cubic BAs (F-43m), -2% uniaxial strain along [001] by WC -> mean atomic volume 13.5 Å³/atom [experimental value: unstrained BAs (F-43m): volume = 13.63 Å³/atom (diffraction)]
orthorhombic NaBa2O3 (Immm, #71) by HSE06 -> mean atomic volume 18.4 Å³/atom